First-principles data

formula  space group  system  functional  remark  calculated band gap E_g [eV]  observed
orthorhombic SrLu₂O(BO₃)₂  Pnma, no. 62  -  HSE06  -  5.35  -
tetragonal Rb₂MgCl₄  I4/mmm, no. 139  -  HSE06  -  6.37  -
orthorhombic Sb(NH₂)Se  Immm, no. 71  -  r²SCAN+rVV10  -  0.06  -
NaMgN  P4/nmm  -  r²SCAN+rVV10  -  1.41  -
rhombohedral LuAuS₂  R-3m, no. 166  -  r²SCAN+rVV10  -  1.90  -
tetragonal Ba₂CaPbF₈  I4/mmm, no. 139  -  HSE06  -  6.17  -
orthorhombic CsNaThTe₃  Cmcm, no. 63  -  r2SCAN  -  2.09  -
orthorhombic K₂VO₂F₃  Pnma, no. 62  -  r²SCAN+rVV10  -  3.40  -
trigonal BeIBr  P3m1, no. 156  -  rev-vdW-DF2  -  0.58  -
monoclinic AgAuBr₂Cl₂  C2/c, no. 15  -  HSE06 with spin-orbit coupling  -  1.62  -
tetragonal Rb₄PdS  I4₁/amd, no. 141  -  HSE06  -  1.11  -
tetragonal CaCdO₂  P4/mmm, no. 123  -  r2SCAN  -  1.01  Cd0.5Ca0.5O (alloy, Fm-3m): optical gap 2.83 eV
monoclinic Sr₂ZnTeO₆  C2/m, no. 12  -  r2SCAN  -  2.42  band gap 4.14 eV (powder, 298 K, diffuse reflectance)
hexagonal GaTe  P63/mmc  -  HSE06+D3  -  0.58  GaTe (P63/mmc): smallest direct gap 1.45 eV (film, optical transmission)
hexagonal LiBaP  P6₃/mmc, no. 194  -  HSE06  -  1.67  -
orthorhombic LiAlSi₂S₆  Fdd2, no. 43  -  r2SCAN  -  3.49  -
monoclinic Rb₂MgSiS₄  C2, no. 5  -  G0W0 with spin-orbit coupling  -  5.39  -
tetragonal HoAlGeO  P4/nmm, no. 129  -  HSE06  4f levels left out  0.39  -
rhombohedral LuSbO₃  R3m, no. 160  -  HSE06  -  4.67  -
zavaritskite (BiOF)  P4/nmm  -  HSE06  -  4.53  band gap 3.93 eV (powder, diffuse reflectance)
cubic RbTlBr₂  Fm-3m, no. 225  -  G0W0 with spin-orbit coupling  -  5.03  -
orthorhombic AgScS₂  C222₁, no. 20  -  G0W0 with spin-orbit coupling  -  2.22  -
monoclinic SrZrV₂O₈  C2/m, no. 12  -  HSE06  -  4.51  -
trigonal Tl₂PbBi₂O₆  P-3, no. 147  -  r²SCAN+rVV10  -  1.67  -
Nb2O3Br3  C2  -  HSE06  -  1.59  -
tetragonal AuI₂Cl  P4₁2₁2, no. 92  treated as non-magnetic  r²SCAN+rVV10  -  0.59  -
rhombohedral rubidium germanium bromide (RbGeBr₃)  R3m, no. 160  -  DD-RSH-CAM with spin-orbit coupling  -  1.61  RbGeBr3 (perovskite): band gap 2.74 eV
rhombohedral LiCuBrCl  R3m, no. 160  -  HSE06  -  3.20  -
hexagonal KAs₄O₆Br  P6/mmm, no. 191  -  HSE06  -  4.29  -
CaCuGe  P-6m2  -  r2SCAN  -  0.00  -
tetragonal KMgAs  P4/nmm, no. 129  -  HSE06  -  1.94  -
orthorhombic sodium tetrachloroberyllate (Na₂BeCl₄)  Pna2₁, no. 33  -  r2SCAN  -  5.75  -